Computed values

PBE predicts that brookite O<sub>2</sub>Ti has a unit-cell parameter a of 5.175 Å, a length of lattice vector b of 9.266 Å, a c of 5.508 Å, a mass per unit volume of 4.017 g/cm^3, an average nearest-neighbor distance ⟨d<sub>NN</sub>⟩ of 1.888 Å and a minimum interatomic distance of 1.867 Å. Measurements on it find a = 5.145, b = 9.184, c = 5.447 Å (diffraction, on the paper's own axes) and a density of 4.14 g/cm³ (brookite, specific gravity of mineral).
PBEsol predicts that Cu substituting for Mg in MgO (space group Fm-3m) (1 in 16) has a unit-cell parameter a of 4.210 Å, a mean dopant-site bond length (CN = 6) of 2.128 Å and an atomic volume change ΔΩ/Ω<sub>0</sub> of 0.028 %.
LDA predicts that the (100) surface of Cu2Sb-type MnAlGe (space group P4/nmm) (5.8 Å film) has a work function φ of 4.6 eV.
PBE+D3(BJ) predicts that the point defect N<sub>S</sub> (site 1 of 2) in SSnTe (space group No. 156) (1 in every 8 substituted) has a substitution energy E<sub>sub</sub> of 2.5 eV.
MACE-MPA-0 (machine-learned potential) gives SrMgSeTe (space group R3m) a V/N of 29 Å³ per atom.
r²SCAN+rVV10 gives the (11-20) facet of MgO<sub>2</sub>Zn (space group No. 156) (9.8 Å thick film) a conduction band minimum below the vacuum level of 3.3 eV.
PBE gives the (110) facet of bcc Fe (space group No. 229) (12.0 Å thick film) a specific surface energy of 2.4 J m⁻². In experiments on Fe (Im-3m), the mean surface energy is 2.1 J/m² (generally measured just below the melting point).
PBE gives Ag substituting for Mg (site 2 of 2) in Mg2HgZn2Te5 (space group Cm) (1 in 6) a unit-cell parameter a of 7.815 Å, a length of lattice vector b of 4.518 Å, a c of 18.74 Å, a mean dopant-site bond length (CN = 4) of 2.766 Å and an atomic volume change ΔΩ/Ω<sub>0</sub> of -0.578 %.